formula  symmetry  system  method  compression modulus [GPa]  lab value
h-BN  P63/mmc, no. 194  -  GFN1-xTB (tight binding)  127  bulk modulus 36.7 GPa (h-BN)
WNbTaC3  P-62m, no. 189  -  PET-OMat-S (machine-learned potential)  283  -
Pt2NiRu  P4/mmm, no. 123  -  PET-OMat-S (machine-learned potential)  239  -
GaAlAs2  R3m  on the lattice of GaAlP2  GGA-PBEsol  109  -
ordered InGa0.5Al0.5Se3  Cm, no. 8  -  MACE-MPA-0 (machine-learned potential)  15  -
rock salt LaN  Fm-3m, no. 225  -  GGA-PBEsol  130  bulk modulus 135.5 GPa (powder, high-pressure XRD)
K4LiAlF8  C2/m  -  PET-MAD-S 1.6 (machine-learned potential)  41  -
BiLi6NaO6  R-3m, no. 166  -  MACE-MPA-0 (machine-learned potential)  87  -